Simulation summary

Calculations on the (0001) facet of MnPt3 (P63/mmc) (11.2 Å film) with r2SCAN yield an E_vac − E_F of 5.18 eV.
Calculations on the (110) surface of Fr4HfTe4 (I-42m) (21.9 Å film) with MS0 yield a VBM depth below vacuum of 4.02 eV.
Calculations on Ag2H2OFI (P21) with r2SCAN yield a unit-cell edge length a of 4.744 Å, a unit-cell parameter b of 7.826 Å and a length of lattice vector c of 6.182 Å.
With r2SCAN, we obtain for a neutral nickel-on-magnesium antisite defect (NiMg) in MgNi4P2 (P42/mnm) (28-atom cell) a density of electronic states g(E) within roughly 0.4 eV on either side of the Fermi level of 0.544 states/eV per atom.
With PBEsol, we obtain for CsInBiH (P3m1) a formation energy from the elements of -0.25 eV per atom.
Calculations on a neutral Co vacancy in SrCo2N2 (I4/mcm) (30-atom cell, from the pure elements) with r2SCAN yield a defect formation energy of 0.88 eV.
With Hartree-Fock, we obtain for Rb4K8Tl4SeCl15 (Cm) a calculated gap between the highest occupied and lowest unoccupied levels of 7.331 eV.
With LDA, we obtain for Co substituting for Si in Si2GeSn (Fmm2) (1 in 16) (remark: doubtful) a substitution energy of 1.21 eV.
Calculations on Ta4Pt (I4/m) with PBEsol yield a density of electronic states g(E) within roughly 0.4 eV on either side of the Fermi level of 0.747 states/eV per atom.
With HSE06, we obtain for neutral oxygen at an interstitial site (O_i) in MnCoPd6 (P4/mmm) (32-atom cell) (remark: doubtful) a net spin magnetic moment per cell of 33.72 Bohr magnetons.
Calculations on the (100) facet of Ir4Co5 (I4/mmm) (7.7 Å film) with optPBE-vdW yield a density of electronic states g(E) within roughly 0.2 eV on either side of the Fermi level of 1.421 states/eV per atom, a spin polarization ratio near the Fermi energy of -11.08 % and a largest atomic spin magnetic moment of 1.861 Bohr magnetons.
With r2SCAN, we obtain for a neutral antimony vacancy defect (VSb) (site 1 of 2) in Al6PAs3Sb2 (P3m1) (48-atom cell) a largest atomic spin magnetic moment of 0.112 Bohr magnetons.
With HSE06, we obtain for Al2SSe2 (Imm2) a unit-cell edge length a of 3.827 Å, a unit-cell parameter b of 11.41 Å, a length of lattice vector c of 5.609 Å, a density of 3.309 g cm⁻³, a mean nearest-neighbour (NN) spacing of 2.280 Å and a mean bond length at the S site for 2-fold coordination of 2.182 Å.
Calculations on Ti3Se4 (P63/m) with rMS-RPBEl (remark: doubtful: the average over energy may be far from the value at the Fermi level itself, and can even change the other way) yield a density of electronic states g(E) within roughly 0.4 eV on either side of the Fermi level of 0.577 states/eV per atom.
With r2SCAN, we obtain for VCrIrSi (F-43m) a calculated band gap of 0.00 eV.
Calculations on a neutral palladium vacancy defect (VPd) (next to 5 Pd, 8 Zn and 1 Zr) in ZrPd4Zn5 (P4/mmm) (40-atom cell) with r2SCAN yield an average nearest-neighbor outward relaxation at the defect site of -0.058 Å and a largest atomic shift in the host crystal of 0.188 Å.
With HSE06, we obtain for the (10-10) facet of MgLaCu (P-62m) (6.6 Å film) an E_vac − E_F of 2.82 eV.
Calculations on the (010) facet of HfTiNiSi3 (Amm2) (7.4 Å film) with mBEEF (remark: doubtful: it includes the strain energy of another functional's geometry) yield a γ_surf of 1.61 J m⁻².
With MACE-MPA-0 (machine-learned potential), we obtain for the (110) facet of BaSr2Zn (P4/mmm) (11.2 Å film) a γ_surf of 0.34 J m⁻².
With r2SCAN+rVV10, we obtain for Fe2Al (I4/mmm) (remark: doubtful: it includes the strain energy of another functional's geometry) a formation energy from the elements of -0.20 eV per atom.
Calculations on SrPtAuAl5 (Imm2) with vdW-DF2 (remark: doubtful: it includes the strain energy of another functional's geometry) yield a formation energy from the elements of -0.62 eV per atom.
With HSE06, we obtain for platinum replacing silver (PtAg) (site 3 of 4) in Ag2TeS (P1) (1 in 16) a calculated width of the largest electronic gap close to E_F of 0.554 eV and a calculated gap between the highest occupied and lowest unoccupied levels of 0.000 eV.
Calculations on the (11-20) surface of CaPdCuZn (R3m) (6.4 Å film) with PET-OMat-S (machine-learned potential) yield a γ_surf of 0.91 J m⁻².
Calculations on K2PbSSe (P21/m) with HSE06 yield a calculated smallest valence-to-conduction band gap at the same k-point of 1.961 eV.
With r2SCAN+SOC, we obtain for the (010) facet of KGeF3 (P21/m) (11.2 Å film) a VBM depth below vacuum of 6.36 eV.
With WC, we obtain for silver replacing copper (AgCu) in CuHg2GaTe4 (I-42m) (1 in 4) a calculated gap between the highest occupied and lowest unoccupied levels of 0.000 eV.
Calculations on Ga2Al2PSb3 (Pmm2) with r2SCAN yield an electron effective mass of 0.14 m₀.
With r2SCAN+D3(BJ)-ATM, we obtain for TiTaNb2N4 (P4mm) a density of electronic states g(E) within roughly 0.2 eV on either side of the Fermi level of 0.422 states/eV per atom.
Calculations on the (11-20) surface of La2CoSi (R3m) (10.1 Å film) with LDA (remark: doubtful: it includes the strain energy of another functional's geometry) yield a γ_surf of 1.10 J m⁻².
With PBEsol, we obtain for the (11-20) facet of HfZr2N (R-3m) (9.6 Å film) a γ_surf of 2.11 J m⁻².
Calculations on a neutral iron vacancy defect (VFe) in MgFePO5 (P1) (32-atom cell, from the pure elements) with PBEsol yield a defect formation energy of 3.18 eV.
Calculations on BaZnOS (P3m1) with LAK yield a calculated width of the largest electronic gap close to E_F of 3.105 eV and a calculated gap between the highest occupied and lowest unoccupied levels of 3.105 eV. When BaZnOS (Cmcm) is measured, the optical gap is 3.9 eV (give or take 0.3, at an unstated temperature, by diffuse-reflectance spectroscopy).